DFT results

When w-BN (P63mc) (+0.75% biaxial strain in the (0001) plane) is calculated with non-SCC DFTB (tight binding) (remark: without LO-TO splitting), the highest-frequency Γ mode without LO–TO splitting is 951 cm-1. In the lab, unstrained BN (hexagonal, AA' stacking, P63/mmc) shows a highest zone-centre phonon of 1366 cm⁻¹ (Raman spectroscopy).

We ran PBEsol+U on CdZnO₂ (R3m) (remark: doubtful: the gap is so narrow that the bands may be crossed or inverted) and found that its calculated lowest direct bandgap is 0.089 eV.

When Mg₃Al₂N₄ (C2/c) (-1.2% [100] uniaxial strain) is calculated with DFT (PBE), the V/N is 11.0 Å³ per atom.

When chalcopyrite AgGaS2 (I-42d) is calculated with DFT (PBE) (remark: without LO-TO splitting), the highest-frequency Γ mode without LO–TO splitting is 344 cm-1. As measured, it has a highest zone-centre phonon of 368.3 cm⁻¹ (E(TO) mode).

When Mo₄Cr₄CN₇ (P3m1) (+2.4% (0001) biaxial strain) is calculated with DFT (PBE) (remark: doubtful), the out-of-plane strain ε_⊥ for the (0001) orientation is -1.185 %.

We ran hybrid DFT (HSE06) on LiNbS₃ (P4mm) (remark: doubtful: so small a gap may close between the k-points) and found that its calculated energy gap is 0.10 eV.

When CaZn₂PSb (P3m1) is calculated with PET-MAD-S 1.6 (machine-learned potential), the formation energy per atom is -0.66 eV per atom.

When YTaO₄ (P2₁) (+1% (001) biaxial strain) is calculated with DFT (r2SCAN), the calculated energy gap is 3.52 eV. In experiments on YTaO4 (phase not stated), the optical gap is 5.1 eV (undoped, absorption and luminescence spectra).

When Al2PAs (P-4m2) is calculated with DFT (PBE), the calculated energy gap is 1.27 eV.

We ran DFT (r2SCAN) on MnO₂ (P4₂nm) (under uniaxial strain of +1% in the [110] direction, other dimensions fixed) and found that its hole conductivity effective mass (directional harmonic mean) is 1.754 m₀, its largest atomic spin magnetic moment is 2.397 μB, its energy relative to the unstrained structure is 1.478 meV/atom and its uniaxial stress (tension positive) is 5.100 GPa. In the lab, unstrained MnO2 (rutile, P42/mnm) shows an ordered moment of 2.34 μB (for Mn, neutron scattering).

We ran PET-OMat-S+D3(BJ) (machine-learned potential) on W₂Se₃S (Cm) (-1.5% (100) biaxial strain) and found that its V/N is 19.0 Å³ per atom.

When Ni₂GeSi (Pmm2) is calculated with DFT (PBEsol), the density of states within about 0.2 eV of the Fermi energy is 0.473 states/eV per atom and the avg. Fermi velocity v_F is 5.281 10⁵ m/s.

When SnGeSiO₆ (P2) is calculated with HSE06@PBE, the calculated energy gap is 4.75 eV.

We ran optB88-vdW on WMoS2Se2 (P3m1) and found that its effective mass of electrons is 0.52 m₀.

When CuBiO₂ (P3m1) (under 8 GPa) is calculated with DFT (PBE), the effective mass of electrons is 0.54 m₀.

When InGaTe3 (C2/m) is calculated with DFT (PBEsol), the V/N is 30.5 Å³ per atom.

When Ti4TaW3C4 (Cm) (+3% biaxial strain in the (001) plane) is calculated with PET-MAD-S 1.6 (machine-learned potential), the V/N is 13.2 Å³ per atom.

When NaSbTe2 (P3m1) is calculated with DFT (PBE), the hole conductivity effective mass (directional harmonic mean) is 0.128 m₀.

When MoVS₄ (P6̄m2) (-0.8% (0001) biaxial strain) is calculated with PBE+D3(BJ), the a-axis length is 3.119 Å, the cell length c is 11.86 Å, the theoretical density is 4.573 g/cc, the average nearest-neighbor distance is 2.364 Å, the shortest S nearest-neighbour distance is 2.335 Å and the maximum first-shell bond length around sulfur is 2.392 Å.

When a sheet of HfSSe (+2.4% biaxial strain in its plane) is calculated with DFT (PBE) (remark: doubtful), the conduction band minimum below the vacuum level is 4.90 eV.

We ran DFT (PBEsol) on diamond (C) and found that its isotropic shear modulus μ (Hill approximation) is 513.2 GPa, its E_Hill is 1105 GPa, its c11 is 1021 GPa, its c12 is 142.5 GPa and its c44 is 569.6 GPa. As measured, C (Fd-3m) has a shear modulus of 532.23 GPa (cubic, 298 K), a Young's modulus of 1000 GPa (diamond), a C11 of 1079 GPa (cubic, single crystal), a C12 of 124.8 GPa (diamond, single crystal, 13C isotope (99.2%)) and a C44 of 576 GPa (cubic, single crystal).

When WMo7N8 (P3m1) is calculated with MACE-MPA-0 (machine-learned potential), the c44 is 198.8 GPa, the ν_H is 0.275, the isotropic aggregate V_P is 7.912 km s⁻¹, the transverse acoustic velocity v_T in polycrystalline form is 4.411 km s⁻¹ and the Debye temperature derived from elastic moduli is 680.0 K.

When NbMo₂N₃ (P6̄m2) (+0.5% (101̄0) biaxial strain) is calculated with DFT (r2SCAN), the density of states within about 0.4 eV of the Fermi energy is 0.425 states/eV per atom, the energy relative to the unstrained structure is 0.980 meV/atom and the avg. in-plane stress (+ = tension) is 3.327 GPa.

When NaAsTe₂ (P4/mbm) is calculated with DFT (r2SCAN), the formation energy per atom is -0.17 eV per atom.